Calculated properties

* Mg2Y3CrS8 (R-3m, rhombohedral): WC largest spin moment on one atom 3.091 μB
* Zr3GeO8 (I-42m, tetragonal), Re_Ge center, 1 out of 4: MS0 (remark: doubtful: differences from other cells or methods may come from unequal k-meshes, smearings or other settings) largest spin moment on one atom 0.781 μB
* Mn2CoZn (F-43m, cubic), (110) face, 4.0 Å slab: r2SCAN meta-GGA largest spin moment on one atom 4.009 μB
* U2O2Te (I4/mmm, tetragonal): PBEsol+SOC largest spin moment on one atom 2.276 μB, largest orbital moment on one atom, in size 1.974 μB
* ZrVSi2O7 (C2, monoclinic): revTPSS largest spin moment on one atom 2.569 μB
* rhombohedral BiFeO3 (R3c, rhombohedral): DFT (PBEsol) largest spin moment on one atom 3.521 μB [experiment: ordered moment = 3.9 μB (for Fe, give or take 0.2, including the spin that spreads onto neighbouring oxygen, at 5 K, by inelastic neutron scattering, on a single crystal)]
* Ti5Tl3 (Cmmm, orthorhombic): mTASK largest spin moment on one atom 1.486 μB
* CsInVCl6 (P312, trigonal), (11-20) face, 9.8 Å slab: HSE06 hybrid DFT (remark: not the ground state; doubtful: the result may owe much to the strain of another method's geometry) largest spin moment on one atom 2.532 μB
* VOF2 (Pnn2, orthorhombic), S_O center, 1 out of 8: DFT (PBEsol) (remark: doubtful: this method may have relaxed the cell to another structure than the given one) largest spin moment on one atom 1.072 μB
* Ge2N2O (Cmc21), Re substituting for Ge, 25% Re: HSE06 hybrid DFT (remark: doubtful: two programs disagree under PBEsol) largest spin moment on one atom 0.479 μB
* rhombohedral ErOF: DFT (PBEsol) largest spin moment on one atom 2.868 μB
* CsGaBiH (P3m1, trigonal), neutral H_i center, periodic cell with 36 atoms: HISS largest spin moment on one atom 0.138 μB
* Li2ScMnSe4 (P2/m, monoclinic): HSE12s largest spin moment on one atom 4.435 μB
* Rb2VCl4Br2 (I4/mmm, tetragonal), (100) face, 10.6 Å slab: HISS largest spin moment on one atom 1.021 μB
* Ca4SmB3O10 (Cm, monoclinic): PBEsol+SOC largest spin moment on one atom 4.926 μB, largest orbital moment on one atom, in size 1.837 μB
* Zn3Mo2O9 (P2_1/m, monoclinic), H_O center (site 7 of 7), 1 out of 18: DFT (PBEsol) (remark: doubtful: two programs disagree under PBEsol) largest spin moment on one atom 0.417 μB